Compound	Symmetry	System	Theory	Remark	Result	observed
HgZnSSe	P3m1	-2.4% biaxial strain in the (10-10) plane	Stillinger-Weber (force field)	-	energy difference ΔE with respect to the unstrained lattice 9.592 meV atom⁻¹; average in-plane stress (tensile positive) -2.695 GPa	-
Ba2TiSnO6	Fm-3m	-	GGA-PBEsol	without LO-TO splitting	highest-frequency Γ mode without LO–TO splitting 751 1/cm	-
LuCu2InO4	P-3m1, trigonal	-	r²SCAN+D3(BJ)	-	lowest optical phonon frequency at Γ (imaginary shown as negative) 31.06 1/cm	-
HfWO5	Pmn21	-	GGA-PBEsol	-	average volume per atom 14.1 Å3/atom	-
FeMoPSb	P3m1, trigonal	-	WC	-	electronic DOS g(E_F) 0.886 states/eV per atom; mean Fermi velocity ⟨v_F⟩ 2.390 10⁵ m/s; spin polarisation near the Fermi level -50.68 %; largest local magnetic moment (spin contribution) 1.134 Bohr magnetons	-
BN	P-6m2, hexagonal	-1% biaxial strain in the (0001) plane	r²SCAN+rVV10	-	lowest optical phonon frequency at Γ (imaginary shown as negative) 54.02 1/cm	-
B1 YSb	-	on the lattice of YBi	GGA-PBE	-	average DOS within approximately ±0.2 eV of the Fermi level 0.139 states/eV per atom; G_VRH 31.34 GPa; Hill Young's modulus E_H 76.82 GPa; stiffness matrix element C11 109.9 GPa; stiffness matrix element C12 15.06 GPa; stiffness matrix element C44 23.60 GPa	-
AgTaO3	Pm-3m	-	r²SCAN	-	electron band mass 0.36 m_0	-
zinc-blende CuCl	-	-0.75% biaxial strain in the (110) plane	GGA-PBE	-	lowest optical phonon frequency at Γ (imaginary shown as negative) 133.4 1/cm	-
NiCO3	R-3c	spins alternating (10-10) planes	WC	-	largest local magnetic moment (spin contribution) 1.540 Bohr magnetons; total energy relative to the FM-initialised calculation -18.53 meV per Ni atom	NiCO3 (R-3c): ordered moment = 1.9 μB (for Ni, at 4.5 K, by neutron diffraction, on a powder)
In4NP3	Amm2, orthorhombic	-	GFN1-xTB (tight binding)	-	average volume per atom 24.3 Å3/atom	-
CaHfH6	R-3m, rhombohedral	-	PBE+SOC	-	average DOS within approximately ±0.2 eV of the Fermi level 0.054 states/eV per atom	-
TiV3O8	Cmmm, orthorhombic	-	rev-vdW-DF2+U	-	magnetization M 0.25 Bohr magnetons per atom	-
orthorhombic NiGe	-	-1.5% uniaxial strain along [001], other dimensions held	DFT-LDA	-	average DOS within approximately ±0.2 eV of the Fermi level 0.276 states/eV per atom; energy difference ΔE with respect to the unstrained lattice 2.032 meV atom⁻¹; stress along the uniaxial loading direction (positive for tension) -3.185 GPa	-
ZrNbN2	P-3m1, trigonal	-	GGA-PBE	-	average DOS within approximately ±0.4 eV of the Fermi level 0.408 states/eV per atom	-
Ba2OTe	P3m1, trigonal	-	WC	-	electron band mass 0.34 m_0	-